When an ultrathin sheet of Bi2Se2Te (isotropic in-plane strain of +2%) is calculated with LDA, the energy relative to the unstrained cell is 5.739 meV/atom and the mean in-plane stress, positive in tension is 1.511 N/m.

We ran PET-OMat-S (machine-learned potential) on rhombohedral MoSn3S8 (space group R-3m, rhombohedral) and found that its bulk modulus is 33 GPa.

When orthorhombic Ga3AlB2N6 (space group Amm2, orthorhombic) is calculated with rev-vdW-DF2, the lattice constant a is 6.619 Å, the lattice constant b is 2.901 Å, the lattice constant c is 15.76 Å, the density is 3.751 g/cm³, the mean distance to the nearest neighbour is 1.638 Å and the shortest distance from Al to its first shell of neighbours is 1.771 Å.

When rock-salt PbSe is calculated with PW91, the volume is 29.9 Å³/atom. As measured, it has a volume of 28.71 Å³/atom (diffraction).

When orthorhombic Sr2ScMnO5F (space group Pmmm, orthorhombic) is calculated with PBE (remark: not the ground state; doubtful), the density of states within about 0.2 eV of the Fermi level is 0.115 states/eV per atom and the spin polarisation near the Fermi level is 91.53 %.

We ran SevenNet-l3i5 (machine-learned potential) on bcc Mo and found that its longitudinal speed of sound in a polycrystal is 5.618 km/s, its transverse speed of sound in a polycrystal is 1.812 km/s and its elastic Debye temperature is 244.0 K. Experimentally, Mo (Im-3m) has a longitudinal speed of sound of 6250 m/s (298 K), a transverse speed of sound of 3.35 km/s (polycrystal, 295 K) and a Debye temperature of 470 K (calorimetric, low-temperature limit).

When scheelite-type LuVO4 is calculated with PBE+U, the hole mass (harmonic mean over directions) is 2.044 m_e.

When hexagonal Fe3TlSe3 (space group P6_3/m, hexagonal) (spin-unpolarized) is calculated with PBE, the density of states within about 0.4 eV of the Fermi level is 1.304 states/eV per atom and the energy relative to the ferromagnetic start is 237.4 meV per Fe atom.

When rhombohedral LiNbO3 (space group R3c, rhombohedral) (uniaxial strain ∥ [1-100]: -1%) is calculated with PBEsol, the static dielectric constant is 37.9. In experiments on unstrained LiNbO3 (R3c), the static permittivity is 28 (single crystal, 298 K, component along modulating field).

When h-BN (space group P6_3/mmc, hexagonal) (ε_biax = -2.4% in the (0001) plane) is calculated with r2SCAN (remark: doubtful), the hole mass (harmonic mean over directions) is 0.941 m_e.

When monoclinic ordered Si0.5Ge0.125Sn0.375 (space group P2, monoclinic) (uniaxial strain ∥ [010]: +2%) is calculated with TPSS, the density of states within about 0.2 eV of the Fermi level is 0.033 states/eV per atom.

When wurtzite CdS is calculated with SevenNet-l3i5+D3(BJ) (machine-learned potential), the volume is 25.3 Å³/atom. When it is measured, the volume is 25.12 Å³/atom (diffraction).

When an ultrathin sheet of NbWTe4 is calculated with PET-OMat-S (machine-learned potential) (remark: without LO-TO splitting), the highest zone-center phonon is 257 cm-1.

When pyrargyrite (Ag3SbS3) (space group R3c, rhombohedral) (pressure: 2 GPa) is calculated with PBE, the volume is 22.1 Å³/atom. When Ag3SbS3 (R3c) at ambient pressure is measured, the volume is 21.94 Å³/atom (diffraction).

When La3GaBr3 (space group Pm-3m) is calculated with PBE, the density of states within about 0.2 eV of the Fermi level is 0.312 states/eV per atom.

We ran PBEsol on CdSiO3 (space group Cm) and found that its density is 5.673 g/cm³, its mean distance to the nearest neighbour is 1.799 Å, its lattice constant a is 15.07 Å, its lattice constant b is 2.870 Å, its lattice constant c is 5.123 Å and its β of the conventional cell is 94.89 °. Measurements on CdSiO3 (P21/c) find a density of 5100 kg/m³.